compound & space group & system & functional & remark & result & lab value \\
\hline
GaInTe$_3$ & P6$_3$/mmc & - & DFT-r2SCAN & doubtful & Voigt–Reuss–Hill shear modulus 10.68 GPa; Young's modulus (Voigt–Reuss–Hill average) 29.68 GPa; elastic stiffness constant C$_{11}$ 59.57 GPa; elastic stiffness constant C$_{12}$ 52.69 GPa; elastic stiffness constant C$_{13}$ 23.53 GPa; elastic stiffness constant C$_{33}$ 82.65 GPa & - \\
Ga$_2$InP$_3$ & P3m1 & - & DFT (LDA) & - & Voigt–Reuss–Hill shear modulus 46.11 GPa; Young's modulus (Voigt–Reuss–Hill average) 116.4 GPa; elastic stiffness constant C$_{11}$ 148.5 GPa; elastic stiffness constant C$_{12}$ 49.09 GPa; elastic stiffness constant C$_{13}$ 42.70 GPa & - \\
CdSe$_3$Zn$_2$ & P3m1 & - & SevenNet-l3i5 (machine-learned potential) & - & Voigt–Reuss–Hill shear modulus 17.41 GPa; Young's modulus (Voigt–Reuss–Hill average) 46.87 GPa; elastic stiffness constant C$_{11}$ 76.03 GPa; elastic stiffness constant C$_{12}$ 37.06 GPa; elastic stiffness constant C$_{13}$ 34.42 GPa; elastic stiffness constant C$_{33}$ 93.50 GPa & - \\
Cu$_2$GaInO$_4$ & P$\bar{3}$m1 & - & r2SCAN+D3(BJ) & - & Voigt–Reuss–Hill shear modulus 46.83 GPa; Young's modulus (Voigt–Reuss–Hill average) 127.7 GPa; elastic stiffness constant C$_{11}$ 205.8 GPa; elastic stiffness constant C$_{12}$ 93.01 GPa; elastic stiffness constant C$_{13}$ 114.2 GPa & - \\
GeSi2O6 & C2 & on the lattice of SnSi2O6 & DFT-PBE & - & Voigt–Reuss–Hill shear modulus 39.16 GPa; Young's modulus (Voigt–Reuss–Hill average) 78.43 GPa & - \\
AlAs$_6$B$_5$ & P$\bar{6}$m2 & - & PBE+D3(BJ) & doubtful & Voigt–Reuss–Hill shear modulus 36.04 GPa; Young's modulus (Voigt–Reuss–Hill average) 89.43 GPa; elastic stiffness constant C$_{11}$ 286.2 GPa; elastic stiffness constant C$_{12}$ 108.5 GPa; elastic stiffness constant C$_{13}$ -0.86 GPa; elastic stiffness constant C$_{33}$ 28.26 GPa & - \\
AlAs$_2$BiGa$_2$ & I$\bar{4}$m2 & fixed Ga$_2$AlAs$_2$Sb cell & DFT-PBE & doubtful & Voigt–Reuss–Hill shear modulus 29.29 GPa; Young's modulus (Voigt–Reuss–Hill average) 75.82 GPa; elastic stiffness constant C$_{11}$ 103.7 GPa; elastic stiffness constant C$_{12}$ 35.74 GPa; elastic stiffness constant C$_{13}$ 46.51 GPa; elastic stiffness constant C$_{33}$ 88.37 GPa & - \\
GaIn$_3$P$_4$ & Cm & - & DFT-PBEsol & - & Voigt–Reuss–Hill shear modulus 35.89 GPa; Young's modulus (Voigt–Reuss–Hill average) 91.99 GPa; ν (Hill average) 0.282; calculated Vickers hardness (empirical relation) 5.419 GPa; v$_L$ (polycrystal) 5.036 km s⁻¹ & - \\
SiSn & P63mc & - & PET-OMAD-S (machine-learned potential) & - & Voigt–Reuss–Hill shear modulus 29.26 GPa; Young's modulus (Voigt–Reuss–Hill average) 75.13 GPa; elastic stiffness constant C$_{11}$ 97.18 GPa; elastic stiffness constant C$_{12}$ 40.95 GPa; elastic stiffness constant C$_{13}$ 33.16 GPa; elastic stiffness constant C$_{33}$ 112.4 GPa & - \\
hexagonal close-packed magnesium & - & - & EAM (force field) & - & Voigt–Reuss–Hill shear modulus 15.43 GPa; Young's modulus (Voigt–Reuss–Hill average) 40.43 GPa; elastic stiffness constant C$_{11}$ 56.25 GPa; elastic stiffness constant C$_{12}$ 28.77 GPa; elastic stiffness constant C$_{13}$ 20.13 GPa; elastic stiffness constant C$_{33}$ 69.40 GPa & shear modulus 17.4 GPa (300 K), Young's modulus 45 GPa (hexagonal), C11 59.4 GPa (hcp, single crystal, 300 K), C12 26.2 GPa (experimental value quoted from the AIP Handbook), C13 21.7 GPa (single crystal, 298 K, adiabatic, ultrasonic pulse), C33 61.55 GPa (hexagonal, single crystal, 298 K) \\
InLi3O2 & R-3m & - & SevenNet-0 (machine-learned potential) & doubtful: it relaxed to a cell whose proportions differ from the given one's by over 8% & Voigt–Reuss–Hill shear modulus 5.08 GPa; Young's modulus (Voigt–Reuss–Hill average) 14.70 GPa; elastic stiffness constant C$_{11}$ 73.20 GPa; elastic stiffness constant C$_{12}$ 51.55 GPa; elastic stiffness constant C$_{13}$ 29.64 GPa; elastic stiffness constant C$_{33}$ 60.49 GPa & - \\
Al$_3$N$_4$Sc & Pm$\bar{3}$m & - & DFT-PBE & - & Voigt–Reuss–Hill shear modulus 183.2 GPa; Young's modulus (Voigt–Reuss–Hill average) 433.8 GPa; elastic stiffness constant C$_{11}$ 393.8 GPa; elastic stiffness constant C$_{12}$ 146.3 GPa; elastic stiffness constant C$_{44}$ 238.2 GPa & - \\